First-principles data

cubic zinc iron silicide Zn₂FeSi [Fm-3m], pressurized to 12 GPa / LDA (remark: doubtful) / mean Fermi velocity 3.315 10⁵ m/s
MgZnO2 [R-3m], +1.2% biaxial strain in the (0001) plane / PBEsol / calculated smallest direct gap 2.799 eV; vs experiment: MgZnO2 (alloy, P63mc): band gap 4.5 eV (film)
La2RuAlO6 [P4/mmm] / PBE / density of states within about 0.2 eV of the Fermi level 0.312 states/eV per atom / spin polarisation near the Fermi level -19.24 % / largest spin moment on one atom 0.423 μB
orthorhombic ordered InP₀.₄Sb₀.₆ [Imm2] / r2SCAN / longest distance from P to its first shell of neighbours 2.625 Å